Relaxed structures from a DFT study of interstitial Mn in SnO (P4/nmm)

They can include metastable forms and reference structures, such as a clean host or a free molecule. Learned potentials proposed many of the starting structures, and made any amorphous part.

A periodic cell (MnO24Sn24, charge -1, net moment 4 μB), relaxed in DD-RSH-CAM:
49
Lattice="7.5891 -3.7946 4.7668 3.7946 7.5891 -4.7668 -3.7946 7.5891 4.7668" pbc="T T T"
Sn 2.864 10.467 -1.173
Sn 6.68 6.638 -1.116
Sn 2.841 6.493 -0.971
O 1.033 10.478 -0.085
O 10.359 4.662 0.018
O 4.803 6.623 0.03
O 2.827 8.466 0.016
O 6.633 8.557 0.028
O 4.712 10.373 0.011
O 8.474 2.814 0.082
O 6.697 4.805 0.061
O 0.899 6.663 0.093
Mn 2.828 2.832 0.311
O 2.849 0.782 0.438
O 0.77 2.803 0.401
O 4.902 2.859 0.401
O 2.833 4.887 0.457
Sn 0.952 8.583 1.042
Sn 4.73 8.537 1.14
Sn 0.991 12.389 1.144
Sn 8.558 4.745 1.175
Sn 0.802 0.758 1.284
Sn 4.886 0.803 1.336
Sn 0.78 4.872 1.33
Sn 4.887 4.872 1.31
Sn -0.942 10.436 2.436
Sn 2.801 2.806 3.627
Sn 6.667 2.836 3.593
Sn 2.807 6.641 3.601
Sn 6.659 6.66 3.596
Sn 6.607 10.436 3.557
Sn -0.944 6.799 3.717
Sn 6.735 -0.978 3.781
Sn 2.761 10.441 3.802
O 4.73 2.798 4.573
O 2.727 4.705 4.604
O 4.691 6.598 4.631
O -2.912 6.688 4.634
O 6.656 4.722 4.655
O -0.854 4.805 4.654
O 6.634 8.567 4.681
O 4.806 -0.911 4.841
O 6.653 1.01 4.781
O 1.017 6.688 4.822
O 2.883 8.495 4.817
Sn 0.949 4.743 5.836
Sn 4.774 8.495 5.808
Sn 4.748 1.013 5.865
Sn 4.755 4.731 5.885

A periodic cell (MnO24Sn24, charge +3, net moment 4 μB), relaxed in DD-RSH-CAM:
49
Lattice="7.5891 -3.7946 4.7668 3.7946 7.5891 -4.7668 -3.7946 7.5891 4.7668" pbc="T T T"
Sn 2.827 2.882 -1.416
Sn 2.856 6.642 -1.125
Sn 6.67 6.692 -1.127
Sn 2.857 10.437 -1.127
O 2.852 0.979 0.03
O 4.684 2.837 0.022
O 1.022 2.854 -0.01
O 2.865 4.694 -0.016
O 6.653 4.764 -0.035
O 0.939 6.665 -0.035
O 4.749 6.667 0.003
O 2.852 8.538 -0.005
O 0.937 10.432 -0.047
O 0.913 14.2 -0.038
O 6.647 8.546 0.099
O 4.738 10.439 0.09
Sn 0.815 0.805 1.087
Sn 4.883 0.826 1.102
Sn 8.542 4.739 1.096
Sn 0.845 4.879 1.092
Sn 4.868 4.858 1.094
Sn 0.958 8.561 1.086
Sn 0.94 12.311 1.071
Sn 4.694 8.524 1.179
Mn 2.837 2.816 1.282
Sn 6.651 -0.939 3.644
Sn 6.598 2.875 3.625
Sn 2.876 6.581 3.639
Sn 6.626 6.622 3.619
Sn 2.816 10.428 3.634
Sn 6.593 10.397 3.584
Sn -0.942 6.657 3.657
Sn 2.846 2.846 3.94
O 6.626 -2.859 4.717
O 2.872 8.51 4.735
O 6.628 8.521 4.709
O 4.723 10.428 4.738
O 4.754 -0.935 4.766
O 6.638 0.968 4.756
O 6.641 4.744 4.75
O -0.949 4.751 4.77
O 0.969 6.612 4.769
O 4.745 6.623 4.763
O 4.748 2.851 4.854
O 2.861 4.732 4.868
Sn 4.767 8.545 5.843
Sn 4.791 4.772 5.931
Sn 4.776 0.911 5.95
Sn 0.898 4.758 5.951

A periodic cell (MnO24Sn24, charge +1, net moment 4 μB), relaxed in DD-RSH-CAM:
49
Lattice="7.5891 -3.7946 4.7668 3.7946 7.5891 -4.7668 -3.7946 7.5891 4.7668" pbc="T T T"
Sn 2.874 10.437 -1.172
Sn 6.635 6.618 -1.081
Sn 2.851 6.523 -0.995
O 0.992 10.466 -0.12
O 8.513 2.855 -0.007
O 8.56 6.633 0.036
O 2.828 8.512 -0.004
O 6.614 8.522 0.037
O 4.729 10.412 0.024
O 10.431 4.715 0.062
O 6.627 4.751 0.095
O 0.941 6.633 0.099
O 4.733 6.614 0.094
Mn 2.839 2.829 0.289
O 2.86 0.955 0.39
O 0.963 2.812 0.388
O 4.721 2.84 0.374
O 2.827 4.706 0.39
Sn 0.949 8.573 1.015
Sn 1.003 12.376 1.046
Sn 8.553 4.74 1.165
Sn 4.722 8.554 1.16
Sn 0.82 0.788 1.317
Sn 4.88 0.816 1.345
Sn 0.806 4.857 1.348
Sn 4.861 4.859 1.342
Sn -0.947 10.44 2.414
Sn 6.657 6.662 3.546
Sn 6.672 2.796 3.619
Sn 2.801 6.666 3.619
Sn 6.643 10.48 3.571
Sn 2.801 2.797 3.663
Sn -0.923 6.769 3.711
Sn 6.726 -0.97 3.77
Sn 2.75 10.457 3.758
O 6.654 4.713 4.635
O 4.712 6.648 4.631
O 6.659 8.588 4.636
O 4.739 2.798 4.664
O 2.797 4.735 4.679
O -0.901 4.784 4.693
O -2.847 6.688 4.723
O 6.669 0.946 4.829
O 0.972 6.68 4.841
O 2.849 8.548 4.834
Sn 4.718 4.707 5.791
Sn 4.785 8.549 5.769
Sn 4.729 0.957 5.893
Sn 0.943 4.736 5.874

A periodic cell (MnO24Sn24, net moment 3 μB), relaxed in DD-RSH-CAM with forces of up to 0.12 eV/Å left:
49
Lattice="7.5891 -3.7946 4.7668 3.7946 7.5891 -4.7668 -3.7946 7.5891 4.7668" pbc="T T T"
Sn 2.859 10.448 -1.18
Sn 6.637 6.632 -1.093
Sn 2.841 6.503 -0.998
O 1.01 10.479 -0.101
O 8.483 2.855 0.024
O 8.569 6.64 0.041
O 2.816 8.498 -0.018
O 4.711 10.388 0.022
O 10.415 4.706 0.063
O 6.623 4.769 0.089
O 0.946 6.623 0.112
O 4.725 6.609 0.082
O 6.604 8.527 0.061
Mn 2.846 2.829 0.263
O 2.877 0.957 0.388
O 0.967 2.801 0.372
O 4.733 2.847 0.389
O 2.829 4.708 0.412
Sn 0.953 8.579 1.027
Sn 1.023 12.401 1.119
Sn 8.549 4.742 1.165
Sn 4.704 8.551 1.158
Sn 0.833 0.773 1.304
Sn 4.876 0.813 1.347
Sn 0.806 4.848 1.35
Sn 4.862 4.865 1.35
Sn -0.92 10.456 2.416
Sn 6.664 2.807 3.619
Sn 2.809 6.646 3.623
Sn 6.66 6.672 3.593
Sn 6.645 10.463 3.557
Sn 2.8 2.796 3.653
Sn -0.928 6.779 3.672
Sn 6.731 -0.984 3.765
Sn 2.747 10.458 3.766
O 4.744 2.755 4.613
O 2.748 4.726 4.646
O -0.867 4.789 4.633
O 4.7 6.643 4.645
O 6.667 4.705 4.653
O -2.843 6.728 4.654
O 6.657 8.604 4.672
O 6.684 0.934 4.811
O 0.968 6.698 4.831
O 2.843 8.546 4.83
Sn 0.931 4.74 5.84
Sn 4.779 8.54 5.788
Sn 4.737 0.971 5.881
Sn 4.738 4.71 5.889

A periodic cell (MnO24Sn24, net moment 5 μB), relaxed in DD-RSH-CAM:
49
Lattice="7.5891 -3.7946 4.7668 3.7946 7.5891 -4.7668 -3.7946 7.5891 4.7668" pbc="T T T"
Sn 2.866 10.442 -1.167
Sn 6.678 6.636 -1.09
Sn 2.846 6.513 -0.966
O 0.995 10.476 -0.117
O 8.483 2.818 0.043
O 10.379 4.663 0.04
O 2.826 8.509 0.027
O 4.736 10.409 0.002
O 6.676 4.796 0.067
O 4.795 6.648 0.056
O 0.899 6.667 0.095
O 2.849 0.777 0.425
O 0.777 2.808 0.41
Mn 2.833 2.828 0.352
O 4.897 2.843 0.403
O 2.834 4.883 0.436
Sn 0.932 8.585 1.022
Sn 0.985 12.379 1.043
Sn 4.74 8.553 1.146
Sn 8.55 4.737 1.174
Sn 0.799 0.777 1.301
Sn 4.884 0.802 1.338
Sn 0.793 4.867 1.337
Sn 4.877 4.868 1.312
Sn -0.954 10.442 2.445
Sn 6.656 6.657 3.535
Sn 2.813 2.81 3.635
Sn 6.681 2.816 3.596
Sn 2.803 6.654 3.598
Sn 6.604 10.458 3.57
Sn -0.928 6.782 3.739
Sn 6.733 -0.97 3.789
Sn 2.743 10.441 3.792
O 4.737 2.83 4.631
O 6.647 4.727 4.615
O 4.712 6.612 4.6
O 6.633 8.567 4.632
O 2.807 4.713 4.662
O -0.91 4.794 4.726
O -2.902 6.653 4.699
O 4.796 -0.927 4.838
O 2.851 0.97 4.783
O 6.647 1.004 4.805
O 1.014 6.646 4.83
O 2.874 8.483 4.817
Sn 4.732 4.717 5.775
Sn 4.78 8.503 5.771
Sn 4.747 0.994 5.886
Sn 0.957 4.734 5.875

A periodic cell (MnO24Sn24, net moment 3 μB), relaxed in HSE06:
49
Lattice="7.5891 -3.7946 4.7668 3.7946 7.5891 -4.7668 -3.7946 7.5891 4.7668" pbc="T T T"
Sn 2.863 10.443 -1.183
Sn 6.678 6.634 -1.106
Sn 2.838 6.514 -0.988
O 0.996 10.482 -0.103
O 8.479 2.822 0.047
O 10.376 4.659 0.036
O 4.785 6.641 0.046
O 2.823 8.507 0.019
O 4.726 10.4 0.004
O 6.677 4.799 0.068
O 0.903 6.666 0.107
Mn 2.828 2.821 0.295
O 2.854 0.786 0.439
O 0.787 2.796 0.418
O 4.885 2.847 0.389
O 2.828 4.865 0.425
Sn 0.939 8.589 1.059
Sn 0.993 12.383 1.07
Sn 8.551 4.739 1.194
Sn 4.731 8.546 1.161
Sn 0.797 0.767 1.317
Sn 4.87 4.864 1.326
Sn 4.889 0.809 1.359
Sn 0.796 4.863 1.36
Sn -0.957 10.445 2.468
Sn 6.658 6.663 3.537
Sn 2.803 2.797 3.609
Sn 6.699 2.821 3.581
Sn 2.803 6.663 3.583
Sn 6.601 10.454 3.553
Sn -0.922 6.79 3.723
Sn 6.738 -0.974 3.775
Sn 2.749 10.447 3.77
O 4.743 2.825 4.605
O 2.796 4.706 4.642
O 6.655 4.736 4.633
O 4.712 6.612 4.617
O 6.627 8.569 4.645
O -0.9 4.796 4.711
O -2.9 6.661 4.678
O 4.8 -0.922 4.841
O 2.85 0.966 4.791
O 6.661 1.003 4.798
O 1.019 6.655 4.836
O 2.873 8.491 4.814
Sn 4.72 4.706 5.782
Sn 4.776 8.511 5.805
Sn 4.755 0.997 5.894
Sn 0.954 4.734 5.884
